Simulation summary

FeNi₂ [I4₁/amd] by r2SCAN → magnetic moment 1.48 Bohr magnetons per atom [observed: FeNi2 (alloy, Fm-3m): saturation moment per atom 1.444 μB (2 K, SQUID)]
RuAsSe [P21/c] by r2SCAN → magnetic moment 0.00 Bohr magnetons per atom